Computed values

r²SCAN+D3(BJ) run on BiLaOS₂ (space group P4/nmm), 2D form, 2 ML finished: ionization potential = 5.29 eV
HSE06@PBE run on AsIn₂P (space group P3m1), (112̄0) face, film 4.2 angstroms in thickness finished: ionization potential = 5.81 eV
DFT (PBE) run on IScSe₂Sn (space group I4̄m2), (100) face, film 9.0 angstroms in thickness finished: ionization potential = 5.66 eV
PBE+D3(BJ) run on CsGaS₂-mC16 (space group C2/c), (001) face, film 8.3 angstroms in thickness finished: ionization potential = 5.21 eV
LAK run on Se₈Sn₃Zr (space group P3̄m1), 2D form, 1-layer slab finished: ionization potential = 6.36 eV
r2SCAN meta-GGA run on BeP₂Sn, slab model of the (110) surface, thickness t ≈ 10 Å (ordered-cell indices) finished: ionization potential = 5.42 eV
DFT (PBE) run on CdTe₂Zn (space group R3m), (112̄0) face, film 9.0 angstroms in thickness finished: ionization potential = 5.29 eV
DFT (PBEsol) run on As₃Ga₂In (space group P3m1), (112̄0) face, film 4.1 angstroms in thickness finished: ionization potential = 5.23 eV
HSE06 hybrid DFT run on gallium(III) antimonide, (110) face, film 4.4 angstroms in thickness finished: ionization potential = 5.27 eV; vs lab value: ionisation energy = 4.79 eV (single crystal, (110) face, 1x1 surface)
HSEsol run on CdHgTe₂ (space group P3m1), (112̄0) face, film 6.9 angstroms in thickness finished: ionization potential = 5.84 eV
DFT (PBEsol) run on B1 aluminium nitride, (110) face, film 5.7 angstroms in thickness finished: ionization potential = 4.66 eV; vs lab value: AlN (P63mc): ionisation energy = 9.5 eV (air-exposed epitaxial film, unchanged after sputter and anneal, synchrotron ARUPS)
SCAN run on gallium monoarsenide, (110) face, film 16.1 angstroms in thickness finished: ionization potential = 5.11 eV; vs lab value: ionisation energy = 5.47 eV ((110) face)